Task: estimate the DFT (PBE) result for a 2D form of TiSTe (+1% uniaxial strain along the shortest lattice vector) (remark: doubtful).
Answer: average DOS within approximately ±0.2 eV of the Fermi level 0.340 states/eV per atom

Q: What does SevenNet-l3i5+D3(BJ) (machine-learned potential) give for NbTaLi2O6 in C2, no. 5 (uniaxial strain ∥ [010]: +1%)?
A: The volume per atom is 12.0 Å³/atom.

Q: What does DFT (PBEsol) give for delafossite CuScO2 in R-3m, no. 166 (at p = 6 GPa) (remark: without LO-TO splitting)?
A: The highest optical phonon frequency at Γ is 724 cm^-1.

Task: estimate the rSCAN result for CuLaSrO4 in Cmmm, no. 65 (remark: doubtful: the average over energy may be far from the value at the Fermi level itself, and can even change the other way).
Answer: average DOS within approximately ±0.4 eV of the Fermi level 0.258 states/eV per atom

Task: estimate the rev-vdW-DF2 result for AlB4N5 in Cm, no. 8 (at p = 4 GPa).
Answer: a 9.663 Å, lattice constant b 2.595 Å, cell length c 8.121 Å, mass per unit volume 2.700 g/cm³, average nearest-neighbor distance 1.464 Å and shortest bond length from Al to its first coordination sphere 1.725 Å

Task: estimate the DFT (PBE) result for NiAs-type MoN in P63/mmc, no. 194 (+1.5% (0001) biaxial strain).
Answer: volume per atom 10.3 Å³/atom
Measurements on unstrained MoN (P63mc) find a volume of 10.01 Å³/atom (diffraction).

Q: What does r2SCAN meta-GGA give for rock-salt VO (remark: not the ground state; doubtful)?
A: The mass per unit volume is 6.130 g/cm³, the average nearest-neighbor distance is 2.085 Å, the a is 4.171 Å and the mean distance between the oxygen site and the 6 closest atoms is 2.085 Å.
When VO (Fm-3m) is measured, the density is 5.758 g/cm³ and a = 4.068 Å.

Task: estimate the DFT-LDA result for NbScBa2O6 in P4/mmm, no. 123 (remark: doubtful: it includes the strain energy of another functional's geometry).
Answer: formation energy per atom -3.47 eV atom⁻¹

Task: estimate the DFT (PBEsol) result for Zn5Hg2S6Te in R3m, no. 160 (+1% (0001) biaxial strain).
Answer: volume per atom 22.3 Å³/atom

Q: What does DFT (PBE) give for Hf3Mg2O8 in P63mc, no. 186?
A: The mass per unit volume is 7.206 g/cm³, the average nearest-neighbor distance is 2.060 Å, the a is 6.334 Å, the cell length c is 9.447 Å and the mean distance between the hafnium site and the 6 closest atoms is 2.099 Å.

Q: What does DFT (PBEsol) give for Ga2InAlS6 in R3, no. 146 (-1.2% (0001) biaxial strain)?
A: The a is 6.150 Å, the cell length c is 16.95 Å, the mass per unit volume is 4.249 g/cm³, the average nearest-neighbor distance is 2.397 Å, the shortest bond length from In to its first coordination sphere is 2.507 Å and the largest In–ligand distance in the first coordination shell is 2.677 Å.

Q: What does DFT (PBE) give for Ge5Si3 in P3m1, no. 156 (uniaxial strain ∥ [0001]: -3.6%)?
A: The volume per atom is 22.0 Å³/atom.

Task: estimate the DFT (PBEsol) result for cubic PbCsF3 in Pm-3m, no. 221.
Answer: electron effective mass 0.40 m0

Task: estimate the DFT (PBEsol) result for chalcopyrite CdSiAs2.
Answer: harmonic mean of the directional hole effective masses 0.102 m0

Q: What does r2SCAN meta-GGA give for Ir2RuWO8 in Cmmm, no. 65 (remark: doubtful: it includes the strain energy of another functional's geometry)?
A: The formation energy per atom is -1.34 eV atom⁻¹.

Q: What does DFT (PBE) give for AlBN2 in P3m1, no. 156 (-3.6% (0001) biaxial strain, out-of-plane dimension fixed) (remark: without LO-TO splitting)?
A: The highest optical phonon frequency at Γ is 1041 cm^-1.